## Ge2SbGaTe5 [P3m1]
r²SCAN results
remark: doubtful
density of states at the Fermi level: 0.254 states/eV per atom

## Zr3Mo3GaSn [R3], +1.5% uniaxial strain along [1-100]
PBEsol results
theoretical band gap E_g: 0.0 eV

## hafnia [P42/nmc], pressure: 4 GPa
PBEsol results
volume per atom: 11 Å³ per atom
observed: HfO2 (P21/c) at ambient pressure: volume = 11.53 Å³/atom (diffraction)

## TlAlBi2 [P4/mmm]
PET-MAD-S 1.6 (machine-learned potential) results
E_f: 0.2 eV atom⁻¹